{"formula": "massicot (PbO)", "case": "at 4 GPa", "xc": "DD-RSH-CAM", "theoretical direct band gap [eV]": 3.050, "experimental value": "PbO (P4/nmm) at ambient pressure: smallest direct gap = 2.84 eV (300 K, optical absorption)"}